Calculated properties

We ran LDA on a 2D sheet of AuAlSe2 (remark: doubtful) and found that its IP is 5.4 eV.
When HfPtS2Se2 (Pm) is calculated with PBE+D3(BJ), the lattice parameter a is 5.789 Å, the lattice parameter b is 3.651 Å, the c-axis lattice parameter is 5.945 Å, the mass density is 7.872 g/cm³, the average nearest-neighbor distance is 2.479 Å and the angle between the a and c axes of the conventional cell is 90.86 degrees.
We ran HSE06 on a 2D sheet of AsSbI6 and found that its conduction band minimum below the vacuum level is 3.8 eV.
When Mo2Ni3Ag3 (Pm) is calculated with PBEsol, the heat of formation is 0.4 eV atom⁻¹.
When silicon dioxide (C2/c) is calculated with non-SCC DFTB (tight binding), the average volume per atom is 14 Å^3/atom. Measurements on it find a volume of 17.22 Å³/atom (diffraction).
When tungsten(IV) oxide (P2_1/c) (lattice fixed to that of TiO2) is calculated with PBE (remark: without LO-TO splitting), the maximum zone-center phonon frequency (no LO-TO splitting) is 636 cm⁻¹.
When K2HgSiSe4 (I-4) is calculated with PET-MAD-S 1.6 (machine-learned potential), the heat of formation is -0.9 eV atom⁻¹.
When InGaNAs (R3m) is calculated with PBE (remark: doubtful: it includes the strain energy of another functional's geometry), the heat of formation is 0.2 eV atom⁻¹.
When BaSr2Nb3O9 (P4/mmm) is calculated with PBEsol, the average volume per atom is 13 Å^3/atom.
When ordered Cd0.5Zn0.5Te (R3m) is calculated with PBEsol, the theoretical bandgap energy is 0.8 eV.
When HfMoN2 (P-6m2) (+2% biaxial strain in the (0001) plane) is calculated with PBEsol, the ε⊥ (normal to the (0001) plane) is -1.629 %.
We ran PBEsol on lead zirconium oxide (P4mm) (remark: doubtful) and found that its c-axis lattice parameter is 4.257 Å.
We ran rigid-ion Morse (force field) on Sc2TiSiO7 (Cm) (under biaxial strain of -1.2% in the (001) plane) and found that its average volume per atom is 12 Å^3/atom.
We ran PBE on FePtPdNi (Cmmm) (+1.5% (001) biaxial strain, out-of-plane dimension fixed) and found that its net magnetization is 1.1 μB per atom.
When ordered MoS1.75Se0.25 (Cm) is calculated with r2SCAN+D3(BJ), the lattice parameter a is 25.46 Å, the lattice parameter b is 3.185 Å, the c-axis lattice parameter is 5.514 Å, the mass density is 5.228 g/cm³, the average nearest-neighbor distance is 2.409 Å and the angle between the a and c axes of the conventional cell is 102.5 degrees.
When MgCd2S3 (P63mc) is calculated with LDA, the directional harmonic mean hole mass ⟨1/mh*⟩⁻¹ is 0.390 m0.